BaPbS2 in Pm by vdW-DF3-opt2 → calculated band gap 1.30 eV
Ba2SrO3 in Cmcm, orthorhombic, at 3 GPa by DD-RSH-CAM → calculated band gap 5.26 eV
AgCd2AlTe4 in I-42m, tetragonal, at 3 GPa by TASK → calculated band gap 2.36 eV
TiCr2 in Fd-3m, cubic, +2.25% shear strain between [001] and [110] by DFT-r2SCAN → calculated band gap 0.00 eV
InRh2Si in P4/mmm, tetragonal, on the lattice of MgRh2Si by DFT-HSE06 → calculated band gap 0.00 eV
BaZrP2O8 in P-3m1, trigonal by DFT-HSE06 → calculated band gap 5.75 eV
TaZn5 in P-62m, hexagonal, on the lattice of TaAu5 by DFT-r2SCAN → calculated band gap 0.00 eV
LiTiPdGa in F-43m by r2SCAN0 → calculated band gap 1.88 eV
monoclinic NiP2 in C2/c, monoclinic, +1.5% biaxial strain in the (010) plane by DFT-HSE06 (remark: doubtful: the k-points may have missed a band edge, or a crossing of bands) → calculated band gap 1.26 eV; vs measured: unstrained NiP2 (monoclinic, C2/c): band gap = 0.5 eV (polycrystal, thermal gap extrapolated to 0 K, resistivity vs temperature)
CrTiSi3C5 in P3m1, trigonal by DFT-HSE06 → calculated band gap 0.87 eV
monoclinic SiAs in C2/m, monoclinic, at 1.5 GPa by SCAN+rVV10 → calculated band gap 0.92 eV; vs measured: SiAs (C2/m) at ambient pressure: band gap = 1.45 eV (powder, diffuse reflectance)
ScCu2GaO4 in P-3m1, trigonal by DFT-HSE06 → calculated band gap 2.52 eV